According to PET-OMAD-S (machine-learned potential), Al2Ga5As4Sb3 (R3m) has a bulk modulus of 56 GPa.

According to PET-OMat-S (machine-learned potential), copper germanium selenide (Cmc2_1) has a bulk modulus of 60 GPa.

According to r2SCAN meta-GGA, GaPtLaSi (Cmcm) has a bulk modulus of 109 GPa.

At the HSE06 hybrid DFT level, Ca2Rh (Pnma) shows a bulk modulus of 45 GPa.

At the DFT (PBEsol) level, CdSr3O4 (Pm-3m) shows a bulk modulus of 101 GPa.

According to r²SCAN+rVV10, α-carbon monoxide has a bulk modulus of 5 GPa. Experiment gives CO (P63/mmc) a bulk modulus of 1.338 GPa (single crystal, 67.6 K, adiabatic).

At the r2SCAN meta-GGA level, Pb3Fe2Mn (Cmmm) shows a bulk modulus of 64 GPa.

According to DFT (PBEsol), Nb3Mn5Co3Al (P3m1) has a bulk modulus of 256 GPa.

At the DFT (PBEsol) level, NiAgCu2In2 (P3m1) shows a bulk modulus of 123 GPa.

According to r2SCAN meta-GGA, NiZnCe2N (P4/mmm) has a bulk modulus of 100 GPa.

According to PET-OMat-S (machine-learned potential), Sn2CdPb5Se8 (Cm) has a bulk modulus of 45 GPa.

According to PET-OMat-S (machine-learned potential), Ru2Ni3Co3 (Pmmm) has a bulk modulus of 181 GPa.

According to r2SCAN meta-GGA, NiRuSi (P4/nmm) (remark: doubtful: the cell is unstable against strain in DFT) has a bulk modulus of 233 GPa.

According to DFT (PBEsol), AgSrBaP (F-43m) has a bulk modulus of 42 GPa.

According to PET-OMat-S (machine-learned potential), Ir2Nb3Zr3 (Pmm2) (lattice parameters set to Ti3Nb3Ir2 values) has a bulk modulus of 269 GPa.

At the SevenNet-l3i5 (machine-learned potential) level, Ti2ZrSr3O9 (P-3m1) shows a bulk modulus of 158 GPa.

According to PET-OMat-S (machine-learned potential), Sn4S2SeTe (R3m) has a bulk modulus of 32 GPa.

According to PET-OMAD-S (machine-learned potential), TlTe2 (C2/m) has a bulk modulus of 17 GPa.

At the DFT (PBEsol) level, BaSiSe3 (C2/m) shows a bulk modulus of 29 GPa.

According to MACE-MPA-0 (machine-learned potential), RuMn4Hf5 (P4/mmm) has a bulk modulus of 140 GPa.

According to MACE-MPA-0 (machine-learned potential), Zn2GeVAs4 (I-42m) (remark: not the ground state) has a bulk modulus of 59 GPa.

According to DFT (PBEsol), LiScNbCoCu2Al3 (Pm) has a bulk modulus of 108 GPa.

At the MACE-MPA-0 (machine-learned potential) level, SnAg2Se3 (Cmc2_1) shows a bulk modulus of 39 GPa.

According to PET-OMAD-S (machine-learned potential), In4B3As7 (R3m) has a bulk modulus of 67 GPa.